Calculated properties

r²SCAN predicts that Sc8Se3S4 (C2/m) has a D_calc of 4.07 g cm⁻³, a signed distance to the hull of all other phases (positive above) of 71 meV atom⁻¹, a cohesion energy of 5.27 eV atom⁻¹ and a density of states at the Fermi level of 0.45 per eV per atom.

r²SCAN+rVV10 gives rhombohedral graphite (C) a mean atomic volume of 9 Å^3/atom. In the lab, it shows a volume of 8.74 Å³/atom (diffraction).

r²SCAN+rVV10 predicts that Y4Sb3Te (Pmmm) has a magnetic moment of 0.0 μB/atom.

HSE predicts that Mg2SnSiN4 (I-42m) has a calculated direct gap Eg^dir of 3.22 eV.

r²SCAN gives KZnScTe3 (Cmcm) a modulus of rigidity of 12 GPa and a tensile modulus of 30 GPa.

r²SCAN predicts that the (21-31) CaCu5-type YNi5 surface has a WF of 4.1 eV.

r²SCAN+U, quasi-harmonic to first order gives CoMn2O4 (I41/amd) a r2SCAN+U mean linear CTE at 300 K of 7.0 ppm/K, a r²SCAN+U average coefficient of linear thermal expansion between 300 and 1000 K of 8.4 ppm/K, a thermodynamic Grüneisen parameter at 300 K from r2SCAN with a Hubbard U correction of 1.07 and a r2SCAN+U thermal pressure coefficient at 300 K of 3.10 MPa/K. Experimentally, CoMn2O4 (spinel) has a linear thermal expansion coefficient of 7 10⁻⁶/K (mean value).

r²SCAN gives Th2C (Fd-3m) a mean atomic volume of 25 Å^3/atom.

r²SCAN+U gives K2Cu9CdV6O26 (Pm) an E_f of -1.7 eV atom⁻¹.

r²SCAN predicts that Sr2AlO3F (P4/nmm) has a magnetic moment of 0.0 μB/atom.

r²SCAN gives Co(C6H6O2N4S)2(NO3)2 (P-1) a mean atomic volume of 11 Å^3/atom. When it is measured, the volume is 11.17 Å³/atom (293 K, diffraction).

HSEsol predicts that BaZnO2 (P3121) has an E_f of -2.2 eV atom⁻¹.

r²SCAN gives SrSi2O5 (C2/c) a bulk modulus of 62 GPa.

r²SCAN predicts that the (20-25) surface of Cr3N2 (R-3c) has a specific surface energy of 1.8 J/m2.

r²SCAN gives pyrochlore Dy2Sn2O7 a modulus of rigidity of 104 GPa and a tensile modulus of 264 GPa.

r²SCANh gives Al2Te4O11 (P21/c) an E_f of -1.7 eV atom⁻¹.

r²SCAN gives Ca2Co2GeN (Immm) a modulus of rigidity of 40 GPa and a tensile modulus of 104 GPa.

r²SCAN+rVV10 gives NaNdBr4 (P2/c) a modulus of rigidity of 7 GPa and a tensile modulus of 20 GPa.

r²SCAN+rVV10 gives Rh2InGe (P21/c) a bulk modulus of 133 GPa.

r²SCAN gives Mg2InPN4 (Pmn21) a hydrostatic piezoelectric coefficient dh of 0.1 pC/N, an algebraically smallest principal piezoelectric strain constant under a polar-axis field of -3.26 pC/N, a highest piezoelectric charge constant in shear of 8.4 pC/N and a maximum thickness-shear mode (TSM) coupling k² of 7.4 %.

GGA-PBEsol gives Sc4RhIn (F-43m) (wavelength: 633, thickness: 10) a minimum principal-axis plasma energy ħω_p,min of 1.08 eV, a second-highest principal plasma energy divided by the highest of 1, a reflectivity at 633 nm of 56 %, a −ε1/ε2 at 633 nm of 0.03, a color coordinate L* of 79 and an a* (+ red, − green) of -1.

Boltzmann equation in r²SCAN predicts that Ag3HfTe4 (P-43m) has an average frequency-normalised phonon broadening at 300 K at the r2SCAN level of 3.9 %.

HSE06, on the structure from r²SCAN+rVV10 predicts that CsZnBr3 (C2/m) has a HSE06 electronic dielectric constant of 2.95.

phonons at Γ and the response to a field (r²SCAN) gives AgZn2InS4 (I-42m) a DC dielectric constant specified in the AMSET settings of 9.1 and an effective PO phonon energy ħω_PO of 38 meV.